Calculated properties

Crystal & Space group & Case & Method & Remark & Result & experiment \\
\hline
BaAl2O4 & P6322 & +2.4% biaxial strain in the (0001) plane, other dimensions held & DFT-LDA & - & computed minimum direct band gap 3.776 eV & unstrained BaAl2O4 (P63): band gap 5.8 eV (approximate) \\
fluorite-type neptunium dihydride & - & +0.8% biaxial strain in the (001) plane & GGA-PBEsol & not the ground state; doubtful & density of states N(E) averaged over approximately EF ± 0.2 eV 1.478 states/eV per atom & - \\
Zr2IrNi3Si4 & P-4m2 & -0.5% biaxial strain in the (001) plane & HSE & - & computed band gap 0.00 eV & - \\
TiPt2Al5 & I4/mmm & - & MACE-MPA-0 (machine-learned potential) & - & shear modulus (VRH average) 57.35 GPa; E_Hill 147.3 GPa; elastic stiffness c11 177.1 GPa; elastic stiffness c12 67.75 GPa; elastic stiffness c13 81.06 GPa; elastic stiffness c33 219.8 GPa & - \\
CdCr2VO6 & R3 & +2% uniaxial strain along [11-20] & HSE & - & computed band gap 2.33 eV & - \\
Ba2BiBr & R-3m & - & r2SCAN+rVV10 & - & computed band gap 0.99 eV & - \\
AgAu5In4Sb4 & P-1 & at 1.5 GPa & r²SCAN & - & computed band gap 0.00 eV & - \\
Mn3FePt2Ni6 & Pmm2 & - & GGA-PBEsol & - & net magnetization 1.34 μ_B/atom & - \\
Nb4W2CoPt & R-3m & - & r2SCAN+rVV10 & - & net magnetization 0.13 μ_B/atom & - \\
K2BaPtO4 & I-4m2 & - & HSE & doubtful: a missing or small moment may come from starting with too little spin, or none & computed minimum direct band gap 0.980 eV & - \\
Rb2SiAsP & Ima2 & - & GGA-PBEsol & - & cell volume per atom 30.5 Å³/atom & - \\
PtIn2GeO6 & R3 & +3.6% uniaxial strain along [0001], other dimensions held & vdW-DF2 & - & computed band gap 0.83 eV & - \\
WIr2Co & I4/mmm & - & r²SCAN & - & density of states N(E) averaged over approximately EF ± 0.2 eV 0.443 states/eV per atom; mean carrier speed at the Fermi energy 5.457 10⁵ m/s; spin polarization near EF -4.15 %; largest single-site spin moment (m_max) 1.767 μB; energy relative to the Cmcm phase -32.02 meV/atom & - \\
tetragonal palladium(II) fluoride & - & started as rutile & DFT-LDA & - & enthalpy of formation -1.16 eV atom⁻¹ & formation enthalpy -1.71 eV per atom (at 298 K, by solution calorimetry) \\
SiBiSe3 & R-3 & - & HSE06+D3 & doubtful: two programs disagree under rev-vdW-DF2 & lattice parameter c 20.99 Å & - \\
urea (CH4N2O) & - & at 2 GPa & rVV10 & - & min. optical phonon freq. at Γ (imag. as negative) 29.34 cm⁻¹ & - \\
strontium aluminum niobate & Fm-3m & +0.75% biaxial strain in the (111) plane & GGA-PBEsol & - & cell volume per atom 11.8 Å³/atom & - \\
ZnHgSSe & P3m1 & - & GW (G0W0 from HSE06) & - & computed band gap 1.50 eV & - \\
Y2TaCo2 & Immm & - & r²SCAN & - & density of states N(E) averaged over approximately EF ± 0.2 eV 0.860 states/eV per atom & - \\
Mg3YTe4 & Cmmm & +3% biaxial strain in the (001) plane & SCAN & - & R at 589 nm 20.31 %; n at 589 nm 2.622; extinction coefficient k at 589 nm 0.208; n at 193 nm 1.282; extinction coefficient k at 193 nm 2.290 & - \\
SrMgZnF6 & P312 & -1% biaxial strain in the (0001) plane & HSE & - & lattice constant a 5.253 Å; lattice parameter c 5.276 Å; calculated density 3.837 g cm⁻³; mean distance to the closest neighbouring atom 2.041 Å; shortest Mg–neighbor distance in the first coordination shell 1.983 Å; first-shell Mg bond distance (max.) 1.983 Å & - \\
C6F8O4 & P-1 & at 1.5 GPa & PBEsol+D3 & - & computed band gap 2.73 eV & - \\
VNbO4 & C2/c & - & r²SCAN & - & enthalpy of formation -2.79 eV atom⁻¹ & - \\
Mn2CuGa & F-43m & - & GGA-PBEsol & - & net magnetization 0.08 μ_B/atom & - \\